Simulation summary

hexagonal Ca2Mg3Zn (space group P6_3/mmc, No. 194) by r2SCAN → V/N 25.7 A^3/atom
orthorhombic Pd2HgPb2Bi (space group Fmm2, No. 42) by r2SCAN → V/N 22.8 A^3/atom
tetragonal KN3 by r2SCAN → V/N 16.3 A^3/atom; vs experimental value: volume 16.62 Å³/atom (diffraction)
tetragonal Cu2TeSe (space group P4mm, No. 99) by r2SCAN+rVV10 → V/N 20.5 A^3/atom
tetragonal LaOs2Si2 (space group I4/mmm, No. 139) by r2SCAN+rVV10 → V/N 17.8 A^3/atom
trigonal LiCuZn4 (space group P-3m1, No. 164) by r2SCAN → V/N 13.2 A^3/atom
monoclinic AuSbTe (space group C2/c, No. 15) by r2SCAN+D4 → V/N 27.5 A^3/atom
KLi2As (space group Pmmn) by r2SCAN+rVV10 → V/N 22.9 A^3/atom
tetragonal Ag2SiP2 (space group I-42d, No. 122) by r2SCAN+rVV10 → V/N 18.1 A^3/atom
Ni3BeB4 (space group Pmm2) by r2SCAN → V/N 7.8 A^3/atom
RbLuF4 (space group Cmcm) by r2SCAN → V/N 20.0 A^3/atom
trigonal HgCd2Br6 (space group P-31m, No. 162) by r2SCAN+rVV10 → V/N 28.9 A^3/atom
tetragonal LaMg4Pd2Pt2 (space group I4/mmm, No. 139) by PBEsol → V/N 18.5 A^3/atom
BaPbTi2O6 (space group Pmm2) by r2SCAN → V/N 13.0 A^3/atom
monoclinic Ca2ThS3 (space group C2/m, No. 12) by r2SCAN → V/N 23.2 A^3/atom
hexagonal RbPb(CO3)F (space group P-6m2, No. 187) by r2SCAN → V/N 17.2 A^3/atom
monoclinic BaLa2ON2 (space group Cm, No. 8) by r2SCAN → V/N 20.0 A^3/atom
tetragonal LiGa2Al3 (space group P4/mmm, No. 123) by r2SCAN → V/N 16.1 A^3/atom
orthorhombic CsAgO (space group Cmcm, No. 63) by r2SCAN+rVV10 → V/N 28.9 A^3/atom; vs experimental value: CsAgO (I4/m): volume 27.01 Å³/atom (diffraction)
ZrBeSi (space group P-6m2) by r2SCAN+rVV10 → V/N 14.5 A^3/atom
monoclinic Cs2Ag3I7 (space group Pm, No. 6) by r2SCAN+rVV10 → V/N 40.4 A^3/atom
trigonal Li2Ni3Si (space group P-3m1, No. 164) by PBE → V/N 10.7 A^3/atom
SbSeI (space group Pnma) by r2SCAN+rVV10 → V/N 33.9 A^3/atom; vs experimental value: volume 31.15 Å³/atom (diffraction)
SiNBr (space group Pca21) by r2SCAN+rVV10 → V/N 18.8 A^3/atom